formula & space group & case & expt. & functional & remark & result \\
\hline
orthorhombic Ni$_6$Pd$_2$Sn$_3$Sb & Pmm2 & uniaxial [001] strain of +1%, laterally clamped & - & HSE06 & - & theoretical electronic band gap 0.0 eV \\
cubic tungsten(IV) oxide & Fm$\bar{3}$m & - & - & r2SCAN & - & electronic DOS in a window of about ±0.2 eV centered on the Fermi energy 1.543 states/eV per atom; average band velocity magnitude at E$_F$ 1.927 10⁵ m/s; Voigt–Reuss–Hill shear modulus 27.81 GPa; VRH Young's modulus 81.13 GPa; elastic constant C$_{11}$ 327.8 GPa; elastic constant C$_{12}$ 324.9 GPa \\
monoclinic Ba$_2$C$_2$Br & C2/c & - & - & SevenNet-0 (machine-learned potential) & doubtful: it relaxed to a cell whose proportions differ from the given one's by over 8% & lowest optical phonon frequency at Γ (imaginary shown as negative) 55.69 1/cm \\
tetragonal Ta$_3$Ru$_4$Ti & I4/mmm & - & - & PBEsol & - & incompressibility 265 GPa \\
LaSn2TaO6 & Fm-3m & - & - & SCAN+rVV10 & doubtful & imaginary part of the refractive index at 589 nm 0.194 \\
CuAu-ordered CuInS2 & P-4m2 & - & CuInS2 (I-42d): volume = 21.20 Å³/atom (diffraction) & r2SCAN & - & mean atomic volume 21 Å³ per atom \\
tetragonal scheelite lutetium orthoniobate & - & - & - & PBEsol & - & harmonic mean of the directional hole effective masses 1.920 m₀ \\
CaAuZn3 & I4mm & - & - & PET-OMat-S (machine-learned potential) & - & lowest optical phonon frequency at Γ (imaginary shown as negative) 62.40 1/cm \\
C15 ScCo$_2$ & - & - & volume = 13.63 Å³/atom (diffraction) & OFR2 & - & mean atomic volume 13 Å³ per atom \\
tetragonal Y$_2$In$_2$Ge$_2$N & I4/mmm & - & - & PET-OMAD-S (machine-learned potential) & - & mean atomic volume 21 Å³ per atom \\
trigonal PbAs$_2$O$_6$ & P$\bar{3}$1m & - & - & rMS-RPBEl & - & theoretical direct band gap 3.188 eV \\
orthorhombic CCl$_2$F$_3$I & Cmce & uniaxial strain ε = +1.2% along [001] & - & rVV10 & - & harmonic mean of the directional hole effective masses 1.291 m₀; E(ε) − E(0) 0.149 meV atom⁻¹; uniaxial tensile stress (negative in compression) 0.204 GPa \\
tetragonal CoAg & P4/nmm & - & - & PBEsol+DMFT & - & largest lasting magnetic moment of any d shell in the paramagnetic regime 1.101 Bohr magnetons; max. instantaneous d moment 1.692 Bohr magnetons; quasiparticle mass enhancement 3.557 \\
rhombohedral ordered Cd$_{0.25}$Zn$_{0.75}$O & R$\bar{3}$m & - & - & r2SCAN & - & a-axis lattice constant 3.094 Å; length of lattice vector c 30.64 Å; ρ$_{calc}$ 7.305 g/cm³; ⟨d$_{NN}$⟩ 2.172 Å \\
hexagonal zirconium disilicide & P6$_4$22 & - & ZrSi2 (Cmcm): volume = 16.79 Å³/atom (diffraction) & PET-OMat-S (machine-learned potential) & - & mean atomic volume 17 Å³ per atom \\
tetragonal Cd$_3$MnS$_3$Se & P4/mmm & - & - & PET-OMat-S (machine-learned potential) & not the ground state & formation enthalpy -0.5 eV atom⁻¹ \\
trigonal ordered Hf$_{0.5}$Ti$_{2.5}$C$_2$ & P3m1 & - & - & LDA & doubtful: it includes the strain energy of another functional's geometry & formation enthalpy -0.7 eV atom⁻¹ \\
cubic LaMn$_7$O$_{12}$ & Im$\bar{3}$ & - & LaMn7O12 (C2/m): net moment = 0.2 μB/atom (a remanent moment, at a low temperature, by magnetisation measurements, on a polycrystal) & HSE06 & - & total magnetic moment per atom 1.4 μB/atom \\
tetragonal FeCo$_2$Ni$_9$ & P4/mmm & - & - & PBEsol & - & Voigt–Reuss–Hill shear modulus 112.9 GPa; VRH Young's modulus 291.8 GPa; elastic constant C$_{11}$ 325.6 GPa; elastic constant C$_{12}$ 188.4 GPa; elastic constant C$_{13}$ 188.0 GPa; elastic constant C$_{33}$ 324.6 GPa \\
tetragonal NaLiCrO$_4$ & I$\bar{4}$ & - & - & PBEsol & doubtful & harmonic mean of the directional hole effective masses 7.700 m₀ \\
monoclinic PbSnCdSe$_3$ & P2$_1$/m & - & - & SevenNet-0 (machine-learned potential) & - & formation enthalpy -0.5 eV atom⁻¹ \\
Mg2HfIn & P4/mmm & - & - & MS2 & - & electronic DOS in a window of about ±0.2 eV centered on the Fermi energy 0.442 states/eV per atom; average band velocity magnitude at E$_F$ 5.192 10⁵ m/s \\
monoclinic InB$_3$NP$_3$ & Pm & - & - & revTPSS & doubtful: it includes the strain energy of another functional's geometry & formation enthalpy 0.0 eV atom⁻¹ \\
Cs2CuAuCl6 & I4/mmm & - & - & GAM & - & incompressibility 14 GPa \\